Calculated properties

With PET-OMAD-S+D3(BJ) (machine-learned potential), we obtain for MgBr2 [P63mc] a mean atomic volume of 25 Å^3/atom. Calculations on LaCo2Si [R-3m] with HSE06 yield a mean atomic volume of 17 Å^3/atom. Calculations on Lu2C3N6 [R32] with PBEsol yield a mean atomic volume of 15 Å^3/atom. Experiment gives it a volume of 15.16 Å³/atom (293 K, diffraction). Calculations on MoN [P63/mmc] (under 3 GPa) with r2SCAN yield a mean atomic volume of 10 Å^3/atom. When MoN (P63mc) at ambient pressure is measured, the volume is 10.01 Å³/atom (diffraction). With HISS, we obtain for NbMoN [P4/nmm] a mean atomic volume of 12 Å^3/atom. Calculations on Rb2PbCd2Se4 [C2/m] with HISS yield a mean atomic volume of 32 Å^3/atom. Calculations on Rh3Ga [P63/mmc] with LDA yield a mean atomic volume of 13 Å^3/atom. With vdW-DF, we obtain for La3AgN3 [P4/mmm] a mean atomic volume of 20 Å^3/atom.